Calculations on AgI₂Li in I4₁/amd with HSE06 yield a calculated band gap of 2.42 eV.

With Quantum ESPRESSO (PBE, equivalent core), we obtain for the HO–Si(O)(O)–Si–H surface dimer a O 1s shift of 0.77 eV, a Si 2p shift of the left atom of 3.02 eV and a Si 2p shift of the right atom of 0.41 eV.

Calculations on α-O₃W in P4/nmm (treated as non-magnetic) with r2SCAN yield a formation energy of -2.30 eV/atom. Measurements on O3W (monoclinic, P21/c) find a formation enthalpy of -842.7 kJ/mol (298 K).

With HSE06, we obtain for CdSb2O6 in P-31m a calculated band gap of 3.25 eV. In experiments on CdSb2O6 (P-31m), the optical gap is 3.48 eV (at an unstated temperature, from a diffuse-reflectance Tauc plot, on a powder).

Calculations on the (0001) C₂Hg₄Ti₃ surface in R3̄m with r2SCAN yield a work function of 4.48 eV.

Calculations on B₂KO₆Sb in R3̄ with PET-OMat, on slabs that it relaxed and DFT didn't yield a mean surface energy of the equilibrium shape, from slabs that a learned potential alone relaxed of 0.52 J/m², a share of the equilibrium shape on its main form of face, from slabs that a learned potential alone relaxed of 61 %, a flatness of the equilibrium shape, from slabs that a learned potential alone relaxed of 1.53, an elongation of the equilibrium shape, from slabs that a learned potential alone relaxed of 1 and a sphericity of the equilibrium shape, from slabs that a learned potential alone relaxed of 0.84.

With r2SCAN+rVV10, we obtain for the (0001) AgScSe₂ surface in R3̄m a surface energy of 0.58 J/m2.

With PBE-D3(BJ), we obtain for SiO₂ of zeolite framework type ATO at a temperature of 322 K and a pressure of 1.6 bar an energy above the quartz form of 8.5 kJ/mol per T.

With r2SCAN+rVV10, we obtain for ClCu₄I₃ in P4̄3m a magnetic moment of 0.00 μB/atom.

Calculations on LaNi₃ in R3̄m with r2SCAN yield a volume of 15.0 Å³/atom. Experiment gives it a volume of 15.56 Å³/atom (diffraction).

With r2SCAN, we obtain for BiF₆KPb in Cmcm a density of 6.28 g/cm³ and an energy above competing phases of 15 meV/atom.

With our DFT code (r2SCAN), we obtain for SnO2, doped with 10^18 cm⁻³ In, grown at 800 °C with anion share 0.9 and 10^−2 bar of hydrogen (remark: hydrogen from H2 or its compound with the anion, whichever gives it the lower chemical potential) a Fermi level at 300 K of 0.132 eV, an acceptor level of 0.147 eV, a log10 of the solubility per cm³ of 18.60 and a supersaturation of -0.243 eV.

With r2SCAN+rVV10, we obtain for Br₂I₄Pb₃ in R3̄m a volume of 40.1 Å³/atom.

With RPBE, we obtain for the (112) surface of ZrIn3 in I4/mmm an adsorption energy of H by RPBE of -0.16 eV, an adsorption energy of CO by RPBE of -1.34 eV and an adsorption energy of H less that of CO by RPBE of 1.18 eV.

With r2SCAN+rVV10, we obtain for the (110) 3C-CSi surface in F4̄3m a surface energy of 3.42 J/m2. In the lab, CSi (phase not stated) shows a mean surface energy of 2.8 J/m² (ceramic).

Calculations on the (100) PtSbY surface in F4̄3m with r2SCAN yield a surface energy of 1.20 J/m2.